Simulation summary

When W2V3Mn3Li4O16 (Cm) is calculated with r2SCAN+U, the volume is 10.8 Å3/atom.

We ran rev-vdW-DF2 on LiRbO (Pnma) and found that its volume is 17.0 Å3/atom. As measured, it has a volume of 17.11 Å³/atom (diffraction).

When Pd2NiTe2 (Ibam) is calculated with r2SCAN+rVV10, the volume is 18.4 Å3/atom.

When ordered ScSe0.25S0.75 (Cmmm) is calculated with r2SCAN meta-GGA, the volume is 18.4 Å3/atom.

When NdCF (C2/m) is calculated with rev-vdW-DF2, the volume is 15.4 Å3/atom.

We ran r2SCAN meta-GGA on FeMoB (Pnma) and found that its volume is 10.5 Å3/atom.

When VOF2 (I4cm) is calculated with PBE0, the volume is 13.5 Å3/atom.

We ran r2SCAN meta-GGA on rosiaite (PbSb2O6) and found that its volume is 14.8 Å3/atom. When it is measured, the volume is 14.54 Å³/atom (diffraction).

We ran HSE06 hybrid DFT on PbZr2O2 (I4/mmm) and found that its volume is 16.1 Å3/atom.

When W2AgErO8 (C2/m) is calculated with HSE06 hybrid DFT, the volume is 12.6 Å3/atom. In experiments on W2AgErO8 (C2/m), the volume is 12.60 Å³/atom (diffraction).

When AlCuTa (Amm2) is calculated with r2SCAN meta-GGA, the volume is 14.3 Å3/atom.

When Mo3Nb4Ti (P4/mmm) is calculated with r2SCAN meta-GGA, the volume is 16.8 Å3/atom.

We ran r2SCAN+rVV10 on Bi2Mg2Ba (P-3m1) and found that its volume is 33.8 Å3/atom. As measured, Bi2Mg2Ba (P-3m1) has a volume of 33.63 Å³/atom (diffraction).

We ran r2SCAN meta-GGA on CuLaCa2F8 (I4/mmm) and found that its volume is 14.0 Å3/atom.

We ran r2SCAN meta-GGA on Ba3Hf2O7 (I4/mmm) and found that its volume is 15.8 Å3/atom.

When Cs2TeS2 (Cmc21) is calculated with r2SCAN+rVV10, the volume is 35.6 Å3/atom.